{"compound": "Pb2HfTiS6", "space_group": "Pmm2", "system": "at a pressure of 2 GPa", "method": "GGA-PBE", "computed band gap [eV]": 0.62}
{"compound": "Sb4S2TeSeI4", "space_group": "Pm", "system": "under +3.6% shear between [010] and [100]", "method": "HSE06@PBE", "computed band gap [eV]": 1.66}
{"compound": "SnGeSe2", "space_group": "Pmc21", "method": "GLLB-SC", "computed band gap [eV]": 1.27}
{"compound": "InGaS3", "space_group": "R3c", "system": "(0001) plane strained biaxially by +1.6%", "method": "GGA-PBEsol", "computed band gap [eV]": 0.00, "observed": "unstrained InGaS3 (P61): band gap = 2.73 eV (imaging spectroscopic ellipsometry)"}
{"compound": "CoAg2Cu", "space_group": "Pmm2", "method": "GGA-PBEsol", "computed band gap [eV]": 0.00}
{"compound": "Ti3SiO8", "space_group": "Cmmm", "method": "PBE0", "computed band gap [eV]": 3.87}
{"compound": "PbSn2SSe2", "space_group": "P-3m1", "system": "(11-20) plane strained biaxially by -3.6%", "method": "TPSS", "computed band gap [eV]": 0.00}
{"compound": "Bi2TiWO8", "space_group": "C2", "method": "GGA-PBE", "computed band gap [eV]": 2.14}
{"compound": "TaVO5", "space_group": "I4mm", "method": "GGA-PBEsol", "remark": "doubtful: the gap is so narrow that the bands may be crossed or inverted", "computed band gap [eV]": 0.11}
{"compound": "SrCaPBr", "space_group": "P4/mmm", "method": "HSE06 hybrid DFT", "computed band gap [eV]": 0.55}
{"compound": "InGaSSe", "system": "two-dimensional crystal, strained -1% along both in-plane axes", "method": "PBE0@PBE", "computed band gap [eV]": 3.32}
{"compound": "ScInN2", "space_group": "R-3m", "system": "(11-20) plane strained biaxially by +3%", "method": "GGA-PBE", "computed band gap [eV]": 1.37}
{"compound": "Sr2HfSnO6", "space_group": "P4/m", "system": "at a pressure of 12 GPa", "method": "DFT-LDA", "computed band gap [eV]": 3.85}
{"compound": "Li2CdGeO4", "space_group": "C2/m", "system": "in the unit cell of Li2ZnGeO4", "method": "GGA-PBEsol", "computed band gap [eV]": 2.30}
{"compound": "WMoS4", "space_group": "P-6m2", "system": "at 1 GPa", "method": "rSCAN", "computed band gap [eV]": 0.83, "observed": "WMoS4 (alloy, P63/mmc) at ambient pressure: band gap = 1.4 eV (photoluminescence at ambient conditions)"}
{"compound": "Ca2SSe", "space_group": "P3m1", "system": "in the unit cell of Cd2SSe", "method": "HSE06@PBE", "computed band gap [eV]": 4.62}